With GLLB-SC, we obtain for BaSF (C2/m) a computed min. direct gap of 4.438 eV. Experiment gives BaSF (C2/m) a band gap of 2.7 eV (optical reflectance).
With r2SCAN, we obtain for neutral boron at an interstitial site (Bᵢ) in Pt₈PdCu₂ (P1̄) (33 atoms/cell) a displacement d_max of the most displaced host atom of 0.141 Å.
Calculations on W substituting for Nb in Sr3Nb4O12 (Im-3) (1 in 8) with optB88-vdW yield an electronic DOS in a window of about ±0.4 eV centered on the Fermi energy of 0.199 states/eV per atom.
Calculations on Ba₃Lu₂O₆ (I4/mmm) with WC yield an electron effective mass of 1.09 m0.